{"compound": "RbCaAs", "space_group": "P4/nmm", "method": "DFT-PBE", "calculated minimum vertical gap between the valence and conduction bands [eV]": 1.45}
{"compound": "CoI6", "space_group": "P42/n", "method": "r2SCAN+U", "net spin moment [Bohr magnetons per atom]": 0.0}
{"compound": "alpha-quartz SiO2", "space_group": "P3221", "method": "DFT (LDA)", "formation energy per atom [eV/atom]": -3.1, "lab value": "formation enthalpy -910.9 kJ/mol (298 K, Kubaschewski thermochemical tables)"}
{"compound": "Fr2Rb2Al5F19", "space_group": "P4mm", "method": "DFT-r2SCAN", "net spin moment [Bohr magnetons per atom]": 0.0}
{"compound": "Ba2NdBiO6", "space_group": "C2/m", "method": "DFT-PBE", "ρ_calc [g/cm3]": 7.02, "formation energy ΔE_cp relative to the most competing phases [meV per atom]": -62}
{"compound": "BaSeS", "space_group": "P4/mbm", "method": "DFT-r2SCAN", "net spin moment [Bohr magnetons per atom]": 0.0}
{"compound": "WMn2Co4Ge", "space_group": "I41/amd", "system": "transition: Curie", "method": "PBE force theorem, mean field", "mean-field Curie temperature from the magnetic force theorem [K]": 1251}
{"compound": "CrSn2TaO6", "space_group": "R3", "method": "r2SCAN+rVV10", "B_0 [GPa]": 40}
{"compound": "NiAg7O2", "space_group": "R-3m", "method": "DFT-r2SCAN", "largest local moment [μ_B]": 0.74, "magnetization [T]": 0.06, "magnitude of the spin polarisation P at the Fermi energy [%]": 38, "lowest energy among non-FM spin configurations, referenced to FM [meV per magnetic atom]": 4}
{"compound": "nickel chromate (NiCrO4)", "space_group": "Cmcm", "method": "r2SCAN+U", "ρ_calc [g/cm3]": 4.18}
{"compound": "Sr2MgCoO6", "space_group": "Fm-3m", "method": "DFT-r2SCAN", "largest local moment [μ_B]": 1.41, "magnetization [T]": 0.31, "magnitude of the spin polarisation P at the Fermi energy [%]": 100, "lowest energy among non-FM spin configurations, referenced to FM [meV per magnetic atom]": 62}
{"compound": "LiAgGaF6", "space_group": "C2/c", "method": "DFT-r2SCAN", "ρ_calc [g/cm3]": 4.70, "formation energy ΔE_cp relative to the most competing phases [meV per atom]": 19, "atomisation energy per atom [eV/atom]": 3.83}
{"compound": "KLaMg4P4", "space_group": "P2/c", "method": "DFT-r2SCAN", "formation energy per atom [eV/atom]": -1.0}
{"compound": "monoclinic strontium zinc tungstate", "method": "DFT-r2SCAN", "volume [A^3/atom]": 12, "lab value": "volume 12.52 Å³/atom (diffraction)"}
{"compound": "NbCrB4", "space_group": "P6/mmm", "system": "ISPIN = 1", "method": "DFT-r2SCAN", "ρ_calc [g/cm3]": 6.27, "atomisation energy per atom [eV/atom]": 6.26, "Fermi-level density of states [per eV per atom]": 0.535}
{"compound": "CsMgCo2O6", "space_group": "P-1", "method": "DFT-r2SCAN", "formation energy per atom [eV/atom]": -1.5}
{"compound": "LiNiRhF6", "space_group": "P42nm", "method": "DFT-PBE", "calculated minimum vertical gap between the valence and conduction bands [eV]": 1.25}
{"compound": "lithium tetraborate (Li2B4O7)", "space_group": "C2", "method": "DFT-r2SCAN", "volume [A^3/atom]": 10, "lab value": "Li2B4O7 (I41cd): volume 8.85 Å³/atom (diffraction)"}
{"compound": "NaNb(BO3)2", "space_group": "R-3c", "method": "DFT-r2SCAN", "ρ_calc [g/cm3]": 3.47, "formation energy ΔE_cp relative to the most competing phases [meV per atom]": 35, "atomisation energy per atom [eV/atom]": 6.33}
{"compound": "LiTmS2", "space_group": "R-3m", "method": "DFT-PBE", "formation energy per atom [eV/atom]": -1.9}
{"compound": "SrAl2TeSe3", "space_group": "C2", "method": "HSEsol", "calculated band gap [eV]": 3.4}
{"compound": "WFe4NiAl4", "space_group": "Pmmn", "method": "DFT-r2SCAN", "volume [A^3/atom]": 12}
{"compound": "rubidium oxide (Rb2O)", "space_group": "P21/c", "method": "DD-r2SCANH with spin-orbit coupling", "DD-r2SCANH minimum direct gap minus fundamental gap [eV]": 0.00}
{"compound": "Ba2Zn2Te3F2", "space_group": "I-4m2", "method": "DFT-HSE06", "calculated band gap [eV]": 2.3}